Simulation summary

formula & space group & case & measured & theory & remark & calculated VBM–CBM gap [eV] \\
\hline
trigonal Sc$_{2}$GaAlN$_{4}$ & P3m1 & (0001) biaxial strain, ε = -0.8% & - & PBEsol & - & 2.68 \\
monoclinic In$_{2}$Sb$_{2}$SeTe$_{5}$ & Pm & at the lattice parameters of As$_{2}$Sb$_{2}$SeTe$_{5}$ & - & LDA & - & 0.00 \\
tetragonal PbTiO$_{3}$ & P4mm & - & - & r²SCAN & - & 2.15 \\
orthorhombic Ni$_{3}$Ir & Pmm2 & at the lattice parameters of Ru$_{3}$Ir & - & LDA & - & 0.00 \\
orthorhombic TaWTi$_{2}$Si$_{4}$ & Pmm2 & - & - & LAK & - & 0.00 \\
orthorhombic FeSb$_{2}$ & Pnnm & - & band gap = 0.03 eV (marcasite, single crystal, electrical resistivity) & TPSS & - & 0.00 \\
Mn2Fe2N & Cmmm & - & - & optB88-vdW & - & 0.00 \\
epsilon-FeSi & P213 & - & band gap = 0.06 eV (electrical transport) & GW (G₀W₀@PBE) & doubtful: the step to a band edge, which was taken from another method's bands, may not hold here & 0.20 \\
tetragonal Co$_{2}$Cu & I4/mcm & - & - & LDA & - & 0.00 \\
orthorhombic BaTiO$_{3}$ & Amm2 & at the lattice parameters of PbTiO$_{3}$ & unstrained BaTiO3 (tetragonal perovskite): band gap = 3.2 eV (approximate value) & PBE & - & 2.36 \\
Sn2TeSSe2 & - & freestanding sheet & - & PBE & - & 0.00 \\
orthorhombic Pb$_{2}$TiSnO$_{6}$ & Pmm2 & - & - & GW (G₀W₀@PBE) & - & 3.69 \\